When Ca2NF in P-3m1 is calculated with DFT-PBE, the enthalpy of formation is -1.94 eV atom⁻¹. When Fe6PtAu in P4/mmm (+1.5% [110] uniaxial strain, lateral dimensions fixed) is calculated with DFT-PBEsol, the net magnetization is 2.03 μ_B/atom. We ran vdW-DF-cx on beta-brass (CuZn) in Pm-3m and found that its V/N is 12.3 A^3/atom. When it is measured, the volume is 12.77 Å³/atom (diffraction). When V2Nb3Ta2C7 in R3m (under uniaxial strain of -2% in the [0001] direction) is calculated with DFT-PBEsol, the DOS within ~0.4 eV of E_F is 0.404 states/eV per atom, the strain energy per atom is 5.355 meV per atom and the tension-positive uniaxial stress is -8.513 GPa. We ran SCAN on PbSnSbH in Amm2 and found that its DOS within ~0.2 eV of E_F is 0.379 states/eV per atom and its mean carrier speed at the Fermi energy is 10.71 10⁵ m/s. When PbSiCSn in Pmm2 (on the lattice of GeSiCSn) is calculated with DFT (LDA), the DOS within ~0.2 eV of E_F is 0.259 states/eV per atom and the mean carrier speed at the Fermi energy is 8.547 10⁵ m/s. When Hf2Ti3CN4 in R3m (+1.5% shear strain between [0001] and [1-100]) is calculated with revTPSS, the DOS within ~0.2 eV of E_F is 0.346 states/eV per atom. When Sn3PbGe4Si4 in Cm (under uniaxial strain of +1% in the [010] direction) is calculated with DFT-r2SCAN, the V/N is 26.0 A^3/atom. We ran DFT-PBE on CoNiTi2O6 in R3 (+4.5% [1-100]/[11-20] shear strain) and found that its largest local spin magnetic moment μ_spin is 2.537 μB, its strain energy per atom is 4.514 meV per atom and its shear stress τ is 3.123 GPa. When SbSI in P2_1/m (under uniaxial strain of -1% in the [100] direction) is calculated with PBE+D3(BJ), the V/N is 31.5 A^3/atom. Experiment gives unstrained SbSI (Pnma) a volume of 29.49 Å³/atom (diffraction). We ran DFT (LDA) on WPtSe4 in P2/m (at 1.5 GPa) and found that its V/N is 19.7 A^3/atom. We ran PBE+D3(BJ) on MnBi2Te4 in R-3m (under uniaxial strain of -1.5% in the [11-20] direction) and found that its calculated bandgap energy is 0.25 eV. Measurements on unstrained MnBi2Te4 (R-3m) find a band gap of 0.17 eV (single crystal, 30 K, infrared interband onset). We ran DFT-PBE on LuLaTa2O8 in P2 and found that its calculated bandgap energy is 4.03 eV. We ran DFT (LDA) on Pb2ZrTiO6 in Pmm2 (remark: doubtful) and found that its effective mass of electrons is 0.95 m_e. We ran DFT-PBE on a sheet of VSSe (on the lattice of MoSSe) and found that its net magnetization is 0.32 μ_B/atom. When Sn5S7Se3 in P3m1 (P3m1 ordering, 10% unlike pairs) is calculated with PBE+D3(BJ), the enthalpy of formation is -0.49 eV atom⁻¹. When Hf3Si3N8 in R3 is calculated with DFT-PBEsol (remark: without LO-TO splitting), the highest optical phonon frequency at Γ is 898 1/cm. When MgCd3Hg3Te7 in R3m ((0001) in-plane biaxial strain of +1%) is calculated with DFT-PBEsol, the unit cell dimension a is 4.647 angstrom, the lattice parameter c is 77.84 angstrom, the theoretical density is 6.353 g/cm3, the nearest-neighbor distance averaged over all atoms is 2.819 angstrom, the minimum first-shell coordination distance d_min of Hg is 2.827 angstrom and the d_max from Hg to its first coordination shell is 2.837 angstrom. When 4H-SiC in P63mc (+1.5% biaxial strain in the (0001) plane) is calculated with GW (G0W0@PBEsol), the calculated smallest direct gap is 4.265 eV. As measured, unstrained SiC (cubic, F-43m) has a smallest direct gap of 6.0 eV (300 K). When MnFePtPd in P4mm is calculated with MACE-MPA-0 (machine-learned potential) (remark: not the ground state), the bulk modulus K is 170 GPa. When B2 WMo in Pm-3m is calculated with EAM (force field), the energy relative to the Cmmm phase is 14.64 meV per atom. When PbMg3S2Se2 in Cmmm is calculated with PET-OMat-S (machine-learned potential), the enthalpy of formation is -1.04 eV atom⁻¹. When NaTl-type LiCd in Fd-3m is calculated with DFT-PBE, the V/N is 18.3 A^3/atom. We ran WC on a freestanding sheet of HfO2 (in-plane strain: +1.2%, biaxial) and found that its calculated bandgap energy is 4.75 eV.